DFT results

| compound | symmetry | case | method | remark | result | measured |
|---|---|---|---|---|---|---|
| BaMg2PtSi | I4mm | - | HSE06 | without LO-TO splitting | top optical phonon 302 cm-1 | - |
| ScMgPt2Al | I-4m2 | - | r²SCAN+SOC | - | volume 17.8 Å³/atom | - |
| YLiGa | P6₃/mmc, hexagonal | at 4 gigapascals | PBEsol | without LO-TO splitting | top optical phonon 444 cm-1 | - |
| chalcopyrite ZnGeAs₂ | - | - | r²SCAN+D3(BJ) | - | volume 22.2 Å³/atom | volume = 22.40 Å³/atom (diffraction) |
| Ga3B2As5 | I-4m2 | - | r²SCAN+rVV10 | - | energy of formation -0.15 eV/atom | - |
| ordered Ta₀.₅Nb₀.₅Ni₃ | Cmmm, orthorhombic | - | PBEsol | - | longitudinal speed of sound in a polycrystal 5.869 km/s; transverse speed of sound in a polycrystal 3.064 km/s; elastic Debye temperature 447.1 K | - |
| VPtGa | P6̄2m, hexagonal | - | PBEsol | - | energy of formation -0.45 eV/atom | - |
| Sr2PBr | I41/amd | - | PET-OMAD-S (machine-learned potential) | - | shear modulus (Hill average) 21.62 GPa; Young's modulus (Hill average) 52.96 GPa; elastic constant C11 93.22 GPa; elastic constant C12 12.44 GPa; elastic constant C13 11.59 GPa; elastic constant C33 46.12 GPa | - |